{"formula": "Ta8Rh (100) surface", "sg": "I4/mmm", "case": "9.7 Å slab", "xc": "r2SCAN meta-GGA", "surface energy σ [J/m²]": 3.2}
{"formula": "B19 TiAu", "sg": "Pmma", "xc": "PBEsol+SOC", "DOS within ~0.4 eV of E_F [states/eV per atom]": 1.006, "highest spin moment of any atom [μ_B]": 0.679, "largest magnitude of the atomic orbital moment μ_L [μ_B]": 0.002, "measured": "ordered moment 0.15 μB (orthorhombic Pmma, for Ti, neutron diffraction)"}
{"formula": "YNb2Pd9", "sg": "P4/mmm", "case": "substitutional Ta on the Nb site (Ta_Nb), 1/8 substitution", "xc": "r2SCAN meta-GGA", "substitution energy E_sub [eV]": -0.1}
{"formula": "La2RuSi (11-20) surface", "sg": "R3m", "case": "8.4 Å slab", "xc": "DFT (PBEsol)", "surface energy σ [J/m²]": 1.0}